| formula | space group | system | method | remark | result | measured |
|---|---|---|---|---|---|---|
| calcite-type AlBO3 | R-3c | - | BLYP | - | CBM effective mass 0.88 m₀ | - |
| T2-MgAl2C2 | - | (0001) in-plane biaxial strain of +2.4% | HSE06@PBE | - | theoretical Eg 2.39 eV | - |
| SiSCl2 | C2/m, monoclinic | in the unit cell of SiSBr2 | vdW-DF | - | theoretical Eg 0.00 eV | - |
| FePtGeSi | P21 | - | DFT (PBE) | doubtful | formation energy per atom -0.26 eV/atom | - |
| Co3Pt2Si10 | I4/mmm, tetragonal | - | PET-OMat-S (machine-learned potential) | - | formation energy per atom -0.46 eV/atom | - |
| InN | F-43m | - | optB88-vdW | - | bulk modulus 112 GPa | InN (wurtzite, P63mc): bulk modulus 125.5 GPa (X-ray diffraction) |
| TaVO5 | Cmmm | - | DFT (PBEsol) | - | volume per atom 17.1 Å3/atom | TaVO5 (Pnma): volume 16.19 Å³/atom (diffraction) |
| ordered Al0.5Ga0.5P0.75As0.25 | Pm, monoclinic | - | PBE+D3 | - | hole conductivity effective mass (directional harmonic mean) 0.301 m₀ | - |
| HfZrCr3N5 | Imm2, orthorhombic | - | rSCAN | - | DOS within ~0.2 eV of EF 0.252 states/eV per atom; spin polarization around the Fermi energy 5.03 %; maximum local spin moment 2.942 Bohr magnetons | - |
| Fe3CoPt4 | C2/m | +0.5% uniaxial strain along [001] | DFT (PBE) | - | theoretical Eg 0.00 eV | - |
| TiCo2Al | P4/mmm, tetragonal | - | DFT (r2SCAN) | - | DOS within ~0.2 eV of EF 0.337 states/eV per atom; average Fermi velocity 4.824 10⁵ m/s; spin polarization around the Fermi energy 75.53 %; maximum local spin moment 0.936 Bohr magnetons | TiCo2Al (Fm-3m): ordered moment 0.35 μB (for Co) |
| Ca3Hf3Cd2C2 | P-4m2, tetragonal | (001) in-plane biaxial strain of -3% | DFT (PBEsol) | doubtful: the average over energy may be far from the value at the Fermi level itself, and can even change the other way | DOS within ~0.2 eV of EF 0.747 states/eV per atom | - |